Compound, Space group, Case, experiment, Theory, Remark, Calculated Eg [eV]
BiAs3S2Te4, R3m, on the lattice of BiSb3S2Te4, -, rVV10, doubtful: the gap is so narrow that the bands may be crossed or inverted, 0.12
SiCN2, No. 31, -, -, DD-r2SCANH, -, 3.36
rubidium magnesium phosphide Rb4MgP2, No. 166, -, -, HISS, -, 1.24
Nb-Pd compound Nb2Pd3, No. 71, "+3% strain along the [010] axis, no transverse cell relaxation", -, HSEsol+SOC, -, 0.00
PbCs2Cl2At2, No. 139, -, -, HSE06 hybrid DFT, -, 3.07
silver thallium bismuth chloride Ag2TlBiCl6, No. 146, -, -, BLYP, -, 2.56
BeZn3Se2Te2, Pmm2, at 3 GPa, -, HSE06 hybrid DFT, -, 2.51
CsNbO3, R3m, -, -, HSE12, -, 5.29
indium nitride InN, -, strained +4.5% in shear between [1-100] and [0001], "unstrained InN (wurtzite, P63mc): band gap 0.7 eV (298 K, approximate)", HSE12s, -, 0.73
K2N3I, No. 127, -, -, DFT-LDA, -, 3.69
cobalt nitride Co8N, No. 225, strained +1.5% in shear between [001] and [110], -, HSE06 hybrid DFT, -, 0.00
BiCa4Te2Br, No. 139, -, -, PBEsol0, -, 2.32
rhombohedral NbKO3, -, biaxially strained by +0.5% in the (10-10) plane, -, RS-DDH, -, 3.84
Ba-Pd-Zn compound BaPdZn2, No. 166, biaxially strained by +2.4% in the (0001) plane, -, HSE06 hybrid DFT, -, 0.00
HgCPN, No. 11, -, -, r2SCAN+SOC, -, 2.60
cobalt germanide CoGe2, No. 64, -, "CoGe2 (phase not stated): band gap 0 eV (metallic, no gap)", DFT-LDA, -, 0.00
Nb-Ti-Mo compound Nb2TiMo, No. 35, using the Nb2WMo cell parameters, -, optB88-vdW, -, 0.00
Mg2CdN2, C2/m, -, -, TASK, -, 1.18
C6H4ClNO2, No. 1, at 2 gigapascals, -, r2SCANh, -, 3.85
Ba4CaTe5, I4/mmm, +1.6% biaxial strain in the (110) plane, -, HSE06 hybrid DFT, -, 2.28
TaW2ReP4, C2, -, -, revTPSS, -, 0.00
KLi2Sb, Amm2, -, -, HSE06 hybrid DFT, -, 1.19
α-CdP2, -, uniaxial strain ε = -1.5% along [010], "unstrained CdP2 (P43212): band gap 2.06 eV (single crystal, 300 K)", HSE06 hybrid DFT, -, 2.07
WPtAg, P4/nmm, +1.2% biaxial strain in the (001) plane, -, HSEsol, -, 0.00
HfSrP2O8, No. 12, -, -, SOGGA, -, 4.71
GeS2, No. 43, "+1.6% strain along the [010] axis, no transverse cell relaxation", unstrained GeS2 (amorphous): optical gap 3.07 eV, HSE06 hybrid DFT, -, 3.58
silver tin telluride AgSn2Te3, No. 71, uniaxial strain ε = +3% along [010], -, HSE06 hybrid DFT, -, 0.00
aluminum zirconium oxide Al2ZrO5, No. 63, biaxially strained by -0.5% in the (001) plane, -, GW (G0W0@r2SCAN), -, 7.18
chalcopyrite BeGeN2, -, -, "BeGeN2 (Pmc21): band gap 4.9 eV (powder, diffuse reflectance)", DD-PBE0, -, 4.73
Sr-Mg-Al compound SrMgAl4, No. 191, uniaxial strain ε = +2% along [11-20], -, HISS, -, 0.00
rubidium zinc phosphide RbZnP, No. 194, -, -, r2SCANh, -, 1.59
WC-type OsB, -, -, -, DFT (PBEsol), -, 0.00